Calculated properties

r2SCANh predicts that Li2TaAsO6 in R-3 (on the lattice of Li2TaNbO6) has a calculated band gap of 3.24 eV. optB88-vdW gives Cd5Se4Te in No. 44 a volume of 31.3 Å³ per atom. DFT (LDA) gives quartz-type BPO4 a volume of 9.4 Å³ per atom. In the lab, it shows a volume of 9.48 Å³/atom (diffraction). rev-vdW-DF2 gives MoW3S8 in No. 25 (remark: doubtful) a mean electron mass of 0.62 electron masses. DFT-r2SCAN gives SnC in No. 186 (+3% biaxial strain in the (0001) plane, other dimensions held) (remark: doubtful) an energy relative to the unstrained cell of 29.40 meV/atom. DFT (LDA) gives SnO in No. 64 (remark: doubtful: it includes the strain energy of another functional's geometry) an energy of formation of -1.24 eV per atom. Experiment gives SnO (tetragonal, P4/nmm) a formation enthalpy of -286 kJ/mol. DFT-PBEsol predicts that TaScO4 in No. 65 (remark: doubtful) has a mean electron mass of 0.83 electron masses. DFT-PBE gives cubic perovskite CsCaCl3 in Pm-3m (-3% biaxial strain in the (110) plane) a lowest optical phonon at the zone centre (negative if imaginary) of 37.63 cm⁻¹.